Simulation summary

## S1 Sc2 Se3 Sn1 (space group Cm)
DFT (r2SCAN) results
V/N: 25.9 Å³/atom

## weberite-type La3TaO7
r2SCAN+SOC results
V/N: 15.0 Å³/atom

## Co1 Mn2 Pt1 (space group P4/mmm)
optB86b-vdW results
V/N: 11.9 Å³/atom

## LiIr (space group P-6m2)
SevenNet-l3i5 (machine-learned potential) results
V/N: 13.6 Å³/atom
measured: volume 13.36 Å³/atom (diffraction)

## SrNi2As2 (space group I4/mmm)
hybrid DFT (HSE06) results
V/N: 17.4 Å³/atom

## Ba1 Co1 P2 Rh1 (space group I-4m2)
DFT-PBEsol results
V/N: 18.1 Å³/atom

## Cu1 Ir1 Pd1 Ti1 (space group F-43m)
rMS-RPBEl results
V/N: 13.9 Å³/atom

## Hf2ZrS6 (space group Cm), -1% uniaxial strain along [100]
PET-OMAD-S (machine-learned potential) results
V/N: 21.7 Å³/atom

## Ba1 Ca2 P2 (space group P-3m1), uniaxial [11-20] strain of +3%
DFT (r2SCAN) results
V/N: 31.2 Å³/atom

## ordered RbAgSe0.5Te0.5 (space group P-6m2), ε_biax = -2% in the (10-10) plane
DFT-PBEsol results
V/N: 30.3 Å³/atom

## In4 Rb3 Se4 Tl1 (space group Cm)
hybrid DFT (HSE06) results
V/N: 33.6 Å³/atom

## Ga1 Gd3 O1 (space group Pm-3m)
DFT-PBEsol results
remark: not the ground state
V/N: 20.7 Å³/atom

## GaAl4PAs4 (space group Imm2), at 3 GPa
PET-MAD-S 1.6 (machine-learned potential) results
V/N: 21.5 Å³/atom

## Ba3 Se2 Sr3 Te4 (space group C2)
DFT (r2SCAN) results
V/N: 38.6 Å³/atom

## Ag3 Zr2 (space group P4/nmm)
DFT-PBEsol results
V/N: 18.7 Å³/atom

## Sb1 Ti1 Y1 (space group P4/nmm)
DFT (r2SCAN) results
V/N: 23.3 Å³/atom